trigonal ordered In₀.₇₅Ga₀.₂₅S [P3m1, trigonal] | r2SCAN+D3(BJ) | conduction-band effective mass: 0.19 m₀
orthorhombic ordered Si₀.₅Ge₀.₂₅Sn₀.₂₅ [Pmm2, orthorhombic], (001) in-plane biaxial strain of +4.5%, no out-of-plane cell relaxation | PET-OMAD-S (machine-learned potential) | frequency of the lowest Γ-point optical mode (negative values denote imaginary frequencies): 82.22 cm⁻¹
orthorhombic CoCu [Pmma, orthorhombic], at 20 gigapascals | DFT-HSE06 | near-Fermi-level density of states (DOS, window half-width ≈ 0.2 eV): 0.209 states/eV per atom | spin polarisation near the Fermi level: 1.24 % | maximum site-projected spin moment: 2.158 μB
monoclinic C₈H₄N₂S₂ [P2₁/c, monoclinic], at 4.5 gigapascals | rVV10 | volume: 9.8 Å^3/atom [experimental value: C8H4N2S2 (P21/c) at ambient pressure: volume 11.69 Å³/atom (153 K, diffraction)]
orthorhombic Nb₂Ga₃ [Cmcm, orthorhombic] | SevenNet-0 (machine-learned potential) | volume: 16.7 Å^3/atom
C15 HfNi2 [Fd-3m] | DFT (LDA) | volume: 12.9 Å^3/atom [experimental value: volume 13.72 Å³/atom (diffraction)]
AgCu2S2O10 [C2/m], at 7.5 GPa | DFT-r2SCAN (remark: doubtful: a label or description may not fit the structure that was computed) | volume: 10.7 Å^3/atom
rhombohedral ordered Cd₀.₂₅Hg₀.₇₅S [R3m, rhombohedral], +2.4% uniaxial strain parallel to [11̄00] | DFT-r2SCAN | average lateral strain: -0.903 %
rhombohedral Pb₂Cd₃Se₃Te₂ [R3m, rhombohedral] | SevenNet-0 (machine-learned potential) | G_VRH: 7.16 GPa | isotropic Young's modulus in the Voigt–Reuss–Hill (VRH) scheme: 20.04 GPa | elastic constant C11: 43.62 GPa | elastic constant C12: 26.05 GPa | elastic constant C13: 26.32 GPa | elastic constant C33: 53.68 GPa
orthorhombic HfTiLiCuSn₄ [Pmm2, orthorhombic] | PET-OMat-S (machine-learned potential) | volume: 19.8 Å^3/atom
NbAs2 [C2/m], -1% biaxial strain in the (100) plane | LC-ωPBE (remark: doubtful) | calculated electronic band gap: 2.66 eV [experimental value: unstrained NbAs2 (C2/m): band gap 0 eV (a metal, no gap)]
trigonal Ni₆FeIr [P3̄m1, trigonal] | MACE-MPA-0 (machine-learned potential) (remark: without LO-TO splitting) | highest Γ-point phonon frequency: 276 cm⁻¹
La2Y3LuO9 [P3m1] | SevenNet-0 (machine-learned potential) | G_VRH: 26.23 GPa | isotropic Young's modulus in the Voigt–Reuss–Hill (VRH) scheme: 73.72 GPa | elastic constant C11: 200.9 GPa | elastic constant C12: 137.7 GPa | elastic constant C13: 91.04 GPa | elastic constant C33: 153.9 GPa
orthorhombic Cs₂Te₃ [Cmc2₁, orthorhombic] | DFT-PBEsol | conduction-band effective mass: 0.58 m₀
tetragonal KPb₂F₅ [I4/mmm, tetragonal] | r2SCAN+rVV10 | frequency of the lowest Γ-point optical mode (negative values denote imaginary frequencies): 59.28 cm⁻¹
In7N2P2Sb3 [R3m] | WC (remark: doubtful: it includes the strain energy of another functional's geometry) | formation enthalpy: 0.11 eV atom⁻¹
monoclinic La₂V₂C₃ [C2/m, monoclinic], fixed La₂Cr₂C₃ cell | DFT (LDA) | near-Fermi-level density of states (DOS, window half-width ≈ 0.2 eV): 0.597 states/eV per atom
BaLaMn2S5 [P4/mmm], -1.5% biaxial strain in the (001) plane | MACE-MPA-0 (machine-learned potential) | volume: 22.7 Å^3/atom
tetragonal MgCu₈ [I4/mmm, tetragonal] | DFT-HSE06 | volume: 12.6 Å^3/atom
cubic PbSrInSbO₆ [F4̄3m, cubic] | WC | conduction-band effective mass: 0.23 m₀
orthorhombic Ga₅N₂P₂As [Imm2, orthorhombic], -2% uniaxial strain parallel to [010] | DFT-PBEsol | strain energy: 3.500 meV/atom | applied uniaxial stress (σ > 0 for tension): -3.380 GPa
tetragonal germanium carbide (GeC) [P4̄m2, tetragonal], fixed SiC cell | DFT-r2SCAN | near-Fermi-level density of states (DOS, window half-width ≈ 0.2 eV): 0.287 states/eV per atom
monoclinic Hf₃Si₃N₈ [C2, monoclinic], ε_biax = +1% in the (001) plane | DFT-PBEsol | calculated electronic band gap: 1.82 eV
tetragonal Zr₂RhNiCu₂In₂ [P4̄m2, tetragonal] | DFT-PBEsol | formation enthalpy: -0.42 eV atom⁻¹